DFT results

formula	space group	system	functional	remark	result	measured
barium titanium arsenide (BaTiAs2)	P6_3/mmc	-	HSE06	-	electronic density of states near the Fermi level (within about 0.2 eV) 0.176 states/eV per atom; shear modulus (VRH average) 38.52 GPa; Young's modulus (Voigt–Reuss–Hill average) 97.11 GPa; C11 101.3 GPa; C12 43.77 GPa; C13 47.76 GPa	-
Ba-Ir-Ni compound Ba2IrNi	R3m	-	HSE06+D3(BJ)	doubtful: the run may have ended in a false, metastable or unconverged electronic or spin state; without LO-TO splitting	maximum zone-center phonon frequency (no LO-TO splitting) 162 cm^-1	-
cesium zinc oxide (Cs2ZnO2)	Ibam	-	SevenNet-0 (machine-learned potential)	-	shear modulus (VRH average) 6.97 GPa; Young's modulus (Voigt–Reuss–Hill average) 18.93 GPa; Poisson's ratio (Hill) 0.358; polycrystalline longitudinal sound velocity 2.481 km/s; v_t (polycrystal) 1.167 km/s; elastic Debye temperature θ_D 136.4 K	-
Nb2W2MoC5	P3m1	-	OFR2	-	E_f -0.3 eV per atom	-
InGeS3	C2/m	ε_biax = -3% in the (001) plane	r²SCAN+D3(BJ)	-	longest S bond length in the first coordination shell 2.242 angstrom; ε_⊥ (normal to the (001) plane) 4.251 %	-
cesium potassium scandium telluride (Cs2KSc3Te6)	C2/m	-	HISS	-	theoretical electronic band gap 2.0 eV	-
zinc hafnium oxide (Zn2HfO4)	Cmmm	-	LDA	-	theoretical electronic band gap 2.2 eV	-
NaFeO6Cl	P312	-	PBEsol	-	C44 17.58 GPa; highest spin magnetic moment among all atomic sites 1.566 μ_B; Poisson's ratio (Hill) 0.273; polycrystalline longitudinal sound velocity 5.945 km/s; v_t (polycrystal) 3.321 km/s; elastic Debye temperature θ_D 495.2 K	-
Be2Zn2STe3	Pmm2	-	HISS	-	theoretical electronic band gap 2.6 eV	-
silver tin chloride (Ag2SnCl6)	R-3	-	r2SCAN	doubtful: two programs disagree under PBEsol	ρ_calc 3.902 g/cm³; c-axis length 17.84 angstrom	-
Ti3ZnAl3Si2	P-62m	-	PET-OMat-S (machine-learned potential)	-	average volume per atom 15 Å³ per atom	-
Cs6OTe2	Fm-3m	-	PBEsol	-	average volume per atom 41 Å³ per atom	-
Ta-Cr-Mn-V compound Ta2CrMn2V	C2/m	-	r²SCAN+rVV10	doubtful	magnetization M 0.4 Bohr magnetons per atom	-
Mg-Sc-Ti compound MgScTi	I4mm	-	LDA+SOC	-	electronic density of states near the Fermi level (within about 0.2 eV) 0.767 states/eV per atom; mean carrier speed at the Fermi energy 2.522 10⁵ m/s	-
strontium tin oxide (Sr2SnO4)	Cmce	-	HSE06+BSE	-	n at 589 nm including e–h interaction 1.970	-
Zn2SiO4	I-42m	-	r2SCAN	-	electron effective mass m* 0.37 mₑ	-
MgZn5S2Se2Te2	C2	-	PBEsol	doubtful	static dielectric constant 10	-
Zn2Hg2SeTe3	P3m1	-1.6% biaxial strain in the (10-10) plane	HSE06	-	average volume per atom 30 Å³ per atom	-
CuH2N	P-421m	-	rVV10	-	E_f 0.2 eV per atom	-
calcium fluoride (CaF2)	Pnnm	-	PBEsol+D3	-	average volume per atom 15 Å³ per atom	CaF2 (Fm-3m): volume 13.59 Å³/atom (298 K, diffraction)
LiZnSeCl	R3m	-	LDA	doubtful: it includes the strain energy of another functional's geometry	E_f -1.2 eV per atom	-
Cd2Y6Ga3Si	I4mm	-	r2SCAN	-	lowest optical phonon frequency at Γ (imaginary shown as negative) 57.50 cm^-1	-
GdHBr2	P6_3/mmc	keeping the ErHBr2 lattice	r²SCAN+D3(BJ)	without LO-TO splitting	maximum zone-center phonon frequency (no LO-TO splitting) 1208 cm^-1	-
stishovite (SiO2)	P42/mnm	-	rigid-ion Morse (force field)	-	average volume per atom 8 Å³ per atom	volume 7.76 Å³/atom (diffraction)